Formula & Space group & Method & Atomic volume [Å³ per atom] & experiment \\
\hline
BiAgSe2 & No. 227 & r²SCAN & 24.9 & BiAgSe2 (R-3m): volume 24.77 Å³/atom (diffraction) \\
Y2LaO4 & No. 166 & r2SCAN+rVV10 & 14.5 & - \\